DFT results

PBE+D3 predicts that beta-GaS has a speed of sound for longitudinal waves of 4.01 km s⁻¹, a shear sound velocity of 2.34 km s⁻¹ and a Debye characteristic temperature of 255 K. Measurements on it find a Debye temperature of 215 K (hexagonal).

optB88-vdW predicts that celestine (SrSO4) (Pnma) has a formation energy per atom of -2.38 eV per atom. In the lab, it shows a formation enthalpy of -1449.8 kJ/mol, or -2.5044 eV/atom (298 K, precipitated).

r2SCAN meta-GGA predicts that NbCuCs2Se4 (Fddd) has a mean atomic volume of 34.6 Å3/atom. When NbCuCs2Se4 (Fddd) is measured, the volume is 33.39 Å³/atom (293 K, diffraction).

optB88-vdW gives C15 V2Hf a formation energy per atom of 0.03 eV per atom.

revPBE predicts that 9R-RuBaO3 (R-3m) has a formation energy per atom of -1.65 eV per atom.

G0W0 from r2SCAN predicts that B2 TlCl (lattice parameters and atomic positions from r2SCAN+rVV10) has a computed E_g (direct) of 3.64 eV. As measured, it has a smallest direct gap of 3.41 eV (CsCl structure, 4.2 K, X6+ to X6-).

revPBE+D3 gives double perovskite WCaSr2O6 (P2_1/c) a formation energy per atom of -2.82 eV per atom.

B3LYP predicts that pyrochlore Ti2Y2O7 has a B_0 of 197 GPa. As measured, it has a bulk modulus of 170.7 GPa (single crystal, resonant ultrasound spectroscopy).

BLYP gives huntite-type GdFe3B4O12 a B_0 of 146 GPa.

DFT-LDA predicts that half-Heusler BiPdLa has a B_0 of 87 GPa.

r2SCAN0 predicts that hexagonal Ti5Si3 has a mean atomic volume of 15.1 Å3/atom. In experiments on it, the volume is 15.57 Å³/atom (diffraction).

r2SCANh gives tetragonal CdP2 an optical permittivity ε_opt of 8.31. When CdP2 (tetragonal) is measured, the electronic permittivity is 8.1 (single crystal, in the basal plane, 300 K, infrared reflectivity oscillator fit).

AM05 predicts that apatite Ca5P3O12F has a mean atomic volume of 12.5 Å3/atom. As measured, Ca5P3O12F (P63/m) has a volume of 12.55 Å³/atom (diffraction).

SCAN gives Mn2BaSb2 (I4/mmm) a formation energy per atom of -0.66 eV per atom.

r2SCAN with independent particles and r2SCAN's gap predicts that gamma-CuBr (F-43m) (on the r2SCAN structure) has an optical permittivity ε_opt of 5.28. When CuBr (F-43m) is measured, the electronic permittivity is 4.5 (zincblende).

r2SCAN+D4 gives YSi2 (P6/mmm) an a-axis lattice constant of 4.053 Å and a c of 3.982 Å. In experiments on YSi2 (P6/mmm), a = 3.83, c = 4.14 Å (diffraction).

vdW-DF2 predicts that zinc-blende GaP has a mean atomic volume of 22.3 Å3/atom. When it is measured, the volume is 20.24 Å³/atom (diffraction).

HSE06 hybrid DFT predicts that Fe12PbO19 (P6_3/mmc) has a mean atomic volume of 10.8 Å3/atom. As measured, it has a volume of 10.44 Å³/atom (diffraction).

r2SCAN+rVV10 gives xenotime YPO4 (I41/amd) (remark: without LO-TO splitting) a highest optical phonon frequency at Γ of 1062 cm⁻¹. In experiments on YPO4 (I41/amd), the highest zone-centre phonon is 1058 cm⁻¹ (Raman).

BEEF-vdW gives CeRu4P12 (Im-3) a formation energy per atom of -0.65 eV per atom.

DFT (PBE) gives wurtzite GaN (P63mc) a computed E_g (direct) of 1.71 eV. Experiment gives it a band gap of 3.45 eV (298 K, direct).

DFT (PBEsol) gives orthorhombic Ag8GeS6 (remark: it relaxed far from the starting structure) a formation energy per atom of -0.14 eV per atom. Measurements on it find a formation enthalpy of -287.9 kJ/mol (powder, 298 K, EMF with Ag4RbI5 solid electrolyte).

revTPSS predicts that CeB6 (Pm-3m) has a spin magnetic moment μ_S on the cerium atom of 0.77 μB. Measurements on CeB6 (Pm-3m) find an ordered moment of 0.7 μB (CaB6 type, for Ce, 1.3 K).

r2SCAN meta-GGA predicts that cubic ZnS has a mean atomic volume of 19.6 Å3/atom. Measurements on it find a volume of 19.84 Å³/atom (diffraction).

r2SCAN+D3 gives Pb2KCl5 (P2_1/c) (remark: it relaxed far from the starting structure; the highest polar mode's) a long-wavelength transverse optical (TO) phonon frequency of 219 cm⁻¹.

BLYP predicts that orthorhombic Fe7C3 (Pnma) has a formation energy per atom of 0.16 eV per atom.

SCAN gives rock-salt CaTe a formation energy per atom of -1.84 eV per atom. In the lab, it shows a formation enthalpy of -272.1 kJ/mol.

HSEsol gives CuSiO3·H2O (R-3) a C33 of 186 GPa, a C44 of 46.4 GPa and a C66 of 45.6 GPa.

rVV10 predicts that AuCu3-type Pt3Y has a mean atomic volume of 18.1 Å3/atom. Measurements on it find a volume of 16.84 Å³/atom (diffraction).

rev-vdW-DF2 gives higher manganese silicide Mn15Si26 a mean atomic volume of 11.9 Å3/atom. Experiment gives it a volume of 12.18 Å³/atom (diffraction).

rVV10 gives Mn2BiO5 (Pbam) a spin magnetic moment μ_S on the manganese atom of 2.96 μB.

PET-MAD (a learned potential that was trained on r2SCAN), at its own relaxed structure and not DFT's gives B20 AlPt (P2_13) a mean atomic volume of 14.5 Å3/atom.